DFT results

1. rhombohedral InGa₅TlSb₇ (R3m, #160): PET-OMat-S+D3(BJ) (machine-learned potential) energy of formation -0.01 eV per atom
2. rhombohedral K₃SbSe₃ (R3m, #160): HLE17 hole mass (harmonic mean over directions) 1.386 m_e
3. MgMnCo2 (P4/mmm), -1.5% biaxial strain in the (001) plane: HSE03 (remark: doubtful: it relaxed to a cell whose proportions differ from the given one's by over 8%) density of states within about 0.2 eV of the Fermi level 0.463 states/eV per atom, spin polarisation near the Fermi level -35.32 %, largest spin moment on one atom 4.084 μB, energy relative to the unstrained cell 2.325 meV/atom, mean in-plane stress, positive in tension -1.659 GPa
4. β-tungsten disilicide, -0.5% uniaxial strain parallel to [11̄00]: r²SCAN lattice constant a 4.563 Å, lattice constant c 6.619 Å, density 9.991 g/cm³, mean distance to the nearest neighbour 2.564 Å, shortest distance from Si to its first shell of neighbours 2.556 Å, longest distance from Si to its first shell of neighbours 2.667 Å [observed: unstrained WSi2 (CrSi2 type (C40), P6222): density = 10.12 g/cm³ (X-ray density); unstrained WSi2 (hexagonal C40, P6222): a = 4.61, c = 6.415 Å (metastable phase)]
5. K3InBr4 (I4/mmm), +3.6% biaxial strain in the (001) plane: PBEsol energy relative to the unstrained cell 10.44 meV/atom, mean in-plane stress, positive in tension 1.192 GPa
6. tetragonal Co₄Al₃Sn (P4/mmm, #123): r²SCAN bulk modulus 188 GPa
7. hexagonal TiCoGe (P6̄2m, #189), -1.2% uniaxial strain parallel to [112̄0]: r²SCAN volume 13.5 Å³ per atom
8. Mg3BN3 (P4/mmm), -1% biaxial strain in the (001) plane: PBEsol on HSE06 bands with spin–orbit coupling electron mobility at 300 K (mean over directions) 185.2 cm²/(V s), electron mobility at 300 K (in the strained plane, on average) 223.7 cm²/(V s), electron mobility at 300 K (normal to the strained plane) 108.1 cm²/(V s)
9. trigonal SrIrRhO₆ (P312, #149): LDA density of states within about 0.2 eV of the Fermi level 0.945 states/eV per atom, largest spin moment on one atom 0.001 μB
10. chalcopyrite ZnSiP2 (I-42d), at 5 GPa: PBEsol (remark: doubtful) static permittivity 12.2 [observed: ZnSiP2 (I-42d) at ambient pressure: static permittivity = 11.52 (average over crystal directions)]
11. ScAsO4 (Cmmm): AK13 calculated band gap 1.86 eV
12. Ta5NbIr2Ni4 (I4/mmm): HISS density of states within about 0.4 eV of the Fermi level 0.647 states/eV per atom, energy of mixing from Nb3IrNi2 and Ta3IrNi2 in the P4/mmm structure -4.035 meV/atom
13. monoclinic V₄Ni (C2/m, #12): PBEsol elastic Debye temperature 456.0 K
14. rhombohedral Cu₃Sn₂S₂ (R3̄m, #166): PET-OMat-S (machine-learned potential) elastic constant C44 15.36 GPa, Poisson's ratio (Hill average) 0.317, longitudinal speed of sound in a polycrystal 3.185 km/s, transverse speed of sound in a polycrystal 1.650 km/s, elastic Debye temperature 208.1 K
15. In5Sn (Cmmm): MACE-MPA-0 (machine-learned potential) (remark: doubtful: it relaxed to a cell whose proportions differ from the given one's by over 8%) lowest optical phonon at the zone centre (negative if imaginary) 30.09 cm⁻¹
16. rhombohedral ordered Hg₀.₇₅Zn₀.₂₅Se₀.₂₅Te₀.₇₅ (R3m, #160): PET-OMAD-S (machine-learned potential) lowest optical phonon at the zone centre (negative if imaginary) 15.12 cm⁻¹